Simulation summary

* PbTi2O5 [Pmmn, no. 59]: r2SCAN meta-GGA computed energy gap 2.74 eV
* Sc2Se3 [Fddd, no. 70]: r2SCAN+rVV10 computed energy gap 0.90 eV [expt.: band gap = 2.13 eV]
* Y2O2(O2) [C2/m, no. 12]: an optimally tuned hybrid with spin-orbit coupling computed energy gap 7.03 eV
* olivine-type Na2BeF4: HSE06 hybrid DFT computed energy gap 9.23 eV
* BiTaO4 [P-1, no. 2]: HSE06 hybrid DFT computed energy gap 4.17 eV [expt.: band gap = 2.77 eV (powder, UV-visible diffuse reflectance)]
* B2 CaHg: r2SCAN meta-GGA computed energy gap 0.00 eV [expt.: band gap = 0 eV (B2 (CsCl type), a metal, no gap)]
* K4IrO4 [C2/m]: HSE06 hybrid DFT computed energy gap 2.40 eV
* La5Bi4Se [Immm, no. 71]: DFT (PBEsol) computed energy gap 0.00 eV
* cobaltite (CoAsS): HSE06 hybrid DFT computed energy gap 1.76 eV [expt.: band gap = 0.5 eV (cobaltite)]
* Cd2ZrO4 [P4_322, no. 95]: an optimally tuned hybrid with spin-orbit coupling computed energy gap 3.90 eV
* Sr2Cu2HfSe5 [C2/m, no. 12]: r2SCAN meta-GGA computed energy gap 0.27 eV
* Zn2Si2AsP3 [C2]: HSE06 hybrid DFT computed energy gap 1.89 eV
* BaNd2ZnS5 [I4/mcm, no. 140]: HSE06 hybrid DFT (remark: 4f levels left out) computed energy gap 2.07 eV
* CrO(PO4) [P4/n, no. 85]: r2SCAN+rVV10 computed energy gap 1.61 eV
* AgGeSiP3 [Cc, no. 9]: HSE06 hybrid DFT computed energy gap 0.57 eV
* ZrS3 [P2_1/m, no. 11]: DD-r2SCANH with spin-orbit coupling computed energy gap 2.29 eV [expt.: band gap = 2.0 eV (roughly, at an unstated temperature)]
* MgIn2GeN4 [I-42m, no. 121]: HSE06 hybrid DFT computed energy gap 1.99 eV
* ScVP [Pnma]: r2SCAN meta-GGA computed energy gap 0.00 eV
* Ti3PdAl4 [P4/mmm, no. 123]: r2SCAN meta-GGA computed energy gap 0.00 eV
* CrNb3S6 [P6_322, no. 182]: r2SCAN meta-GGA computed energy gap 0.00 eV
* double perovskite Sr2EuSbO6: HSE06 hybrid DFT computed energy gap 3.64 eV
* Sm2InTe [Cmcm]: r2SCAN meta-GGA (remark: 4f levels left out) computed energy gap 0.00 eV
* Sc6O [P-31m, no. 162]: r2SCAN+rVV10 computed energy gap 0.00 eV
* WTe3O12 [P-1]: G0W0 with spin-orbit coupling computed energy gap 3.81 eV
* Rb2TeS4 [C2/m, no. 12]: r2SCANh computed energy gap 2.36 eV
* Rb2CrO3 [Cmce]: HSE06 hybrid DFT computed energy gap 3.28 eV
* Pt3Cd2 [R32, no. 155]: r2SCAN meta-GGA computed energy gap 0.00 eV
* InGaP2S8 [P222, no. 16]: DD-r2SCANH with spin-orbit coupling computed energy gap 4.57 eV
* alpha-Ti3AlC2: rev-vdW-DF2 computed energy gap 0.00 eV [expt.: band gap = 0 eV (MAX phase, a metal, no gap)]
* Ba6ZrS8 [Fm-3m]: r2SCAN meta-GGA computed energy gap 2.61 eV
* Pb3GeS4 [Pmn2_1, no. 31]: HSE06 hybrid DFT computed energy gap 1.26 eV
* Cu4Au5 [I4/mmm, no. 139]: r2SCAN meta-GGA computed energy gap 0.00 eV